Computed values

formula	space group	system	theory	remark	result	experimental value
BaSnO2	P4mm	-	DFT-LDA	-	volume 17.2 A^3/atom	-
RuIn₃	#136	-1.5% uniaxial strain along [110]	GGA-PBE	-	volume 23.0 A^3/atom	-
PtFeCo	I4mm	-	GGA-PBE	-	calculated energy gap 0.00 eV	-
Hf₃AlC₂ MAX phase	-	-	GGA-PBEsol	-	formation enthalpy -0.87 eV per atom	-
PrBi₂O₄Cl	#123	-	GGA-PBEsol	-	near-Fermi-level density of states (DOS, window half-width ≈ 0.2 eV) 1.060 states/eV per atom; spin polarisation of the electronic states near the Fermi level 96.77 %; highest spin magnetic moment among all atomic sites 1.743 μ_B	-
TiVSn₂S₈	#12	-	MACE-MPA-0 (machine-learned potential)	without LO-TO splitting	ω_max(Γ) 311 cm⁻¹	-
cubic ZrO₂	-	at 9 GPa	GGA-PBE	-	calculated direct gap Eg,dir 3.904 eV	ZrO2 (monoclinic, P21/c) at ambient pressure: smallest direct gap 5.3 eV (electron energy loss spectroscopy)
rutile-type CaBr₂	-	-1% uniaxial strain along [110]	GGA-PBEsol	-	direction-averaged optical dielectric constant 3.258; long-wavelength index of refraction (isotropic average) 1.805	-
Sn₃GeO₄	#8	-	r²SCAN	-	hole effective mass mh* harmonically averaged over directions 0.940 m_0	-
ScIn2GaN4	Cm	-	HSE	-	calculated direct gap Eg,dir 2.096 eV	-
HfZr₃C₄	#12	-1.5% biaxial strain in the (010) plane	GGA-PBEsol	-	near-Fermi-level density of states (DOS, window half-width ≈ 0.2 eV) 0.147 states/eV per atom	-
Ta₂Mo₂SeTe₇	#6	-	r2SCAN+rVV10	-	shortest bond length from Te to its first coordination sphere 2.694 angstrom; longest Te bond length in the first coordination shell 2.892 angstrom	-